Compound	Space group	System	Theory	E_f [eV/atom]	measured
CaCdSb2	Imm2	-	r2SCAN+rVV10	-0.6	-
PbSnSe2	Pmn21	-	r2SCANh	-0.6	-
Ni2GaSi3	R3m	-	DFT-r2SCAN	-0.4	-
Zr3W	Pm-3n	-	DFT-PBE	0.2	-
B2 YZn	Pm-3m	-	DFT-r2SCAN	-0.4	formation enthalpy -89.7 kJ/mol (give or take 0.023, extrapolated from higher temperatures, at 298 K, from the vapour pressure of zinc)
L12 CuAu3	-	-	DFT-r2SCAN	0.0	CuAu3 (phase not stated): formation enthalpy -16.1 kJ/mol (298 K)
TlMn2CrO6	Cmcm	-	r2SCAN+rVV10	-2.0	-
RbTlHg2Br6	P2_1/m	spin polarization neglected	r2SCAN+rVV10	-0.9	-
K2Ni2Br3Cl3	P6_3/mmc	-	r2SCAN+rVV10	-1.4	-
ZnVCl4	Pmc2_1	-	r2SCAN+U	-1.4	-
LiScCl3	Fddd	-	DFT-r2SCAN	-2.1	-
IrPS	Pca2_1	-	DFT-PBE	-0.8	-